Computed values

Task: estimate the DFT (PBEsol) result for MgCu2O3 [P3m1] (remark: doubtful).
Answer: density of states within about 0.4 eV of the Fermi level 0.782 states/eV per atom

Q: What does DFT (PBE) give for low cristobalite (SiO2) (-2% uniaxial strain along [110])?
A: The mean transverse strain is 0.033 %.

Task: estimate the DFT (PBEsol) result for ordered W0.5Mo0.5GeSi [Cm] (+2% biaxial strain in the (001) plane).
Answer: volume 15 Å³/atom

Task: estimate the DFT (PBEsol) result for CaInAs [P3m1].
Answer: calculated smallest direct gap 0.629 eV

Measurements on unstrained NaNbO3 (Pbcm) find a volume of 11.92 Å³/atom (diffraction).
Q: What does DFT (r2SCAN) give for NaNbO3 [R3m] (+1.5% biaxial strain in the (0001) plane)?
A: The volume is 13 Å³/atom.

Q: What does PBE+U give for La2TlCoO6 [P21/c]?
A: The largest spin moment on one atom is 3.040 μB.

Q: What does PET-OMat-S (machine-learned potential) give for CoPt3AgCd3 [P4mm] (remark: without LO-TO splitting)?
A: The top optical phonon is 174 cm-1.

Q: What does PET-MAD-S 1.6 (machine-learned potential) give for HfZrH4 [Fd-3m]?
A: The shear modulus (Hill average) is 25.46 GPa, the Young's modulus (Hill average) is 70.66 GPa, the highest zone-centre vibration of the computed cell is 1313 cm⁻¹, the energy relative to the R-3m order is -0.132 meV/atom and the Poisson's ratio (Hill average) is 0.387.

Task: estimate the DFT (PBEsol) result for ThGeSe [I4/mmm].
Answer: volume 23 Å³/atom

Q: What does DFT (r2SCAN) give for MoReSe4 [P-6m2] (remark: doubtful: it includes the strain energy of another functional's geometry)?
A: The energy of formation is -0.4 eV/atom.

Q: What does DFT (PBE) give for Cs2AuInCl6 [Pmn21] (at 8 GPa)?
A: The volume is 25 Å³/atom.

Q: What does DFT (r2SCAN) give for Y2ScInN4 [C2/m] (-1.2% uniaxial strain along [001])?
A: The calculated band gap is 1.4 eV.

In the lab, In5P2As3 (alloy, F-43m) shows a band gap of 0.79 eV (film, 77 K, photoluminescence).
Q: What does DFT (PBEsol) give for In5P2As3 [R3m] (-1.5% biaxial strain in the (11-20) plane) (remark: doubtful: the gap is so narrow that the bands may be crossed or inverted)?
A: The calculated band gap is 0.0 eV.

Measurements on unstrained GeO2 (rutile, P42/mnm) find a band gap of 4.6 eV (single crystal, spectroscopic ellipsometry).
Q: What does HSE06@PBE give for rutile GeO2 [P42/mnm] (+3% biaxial strain in the (001) plane, other dimensions held)?
A: The calculated smallest direct gap is 2.454 eV.

Q: What does DFT (PBEsol) give for SnGeS3Se [P1] (+3% biaxial strain in the (001) plane, other dimensions held)?
A: The calculated smallest direct gap is 1.837 eV.

Task: estimate the PBE+D3(BJ) result for ordered Cd0.5Zn0.5Se [P3m1] (+1.5% uniaxial strain along [0001], other dimensions held).
Answer: hole mass (harmonic mean over directions) 0.195 m_e, energy relative to the unstrained cell 1.807 meV/atom and uniaxial stress, positive in tension 1.391 GPa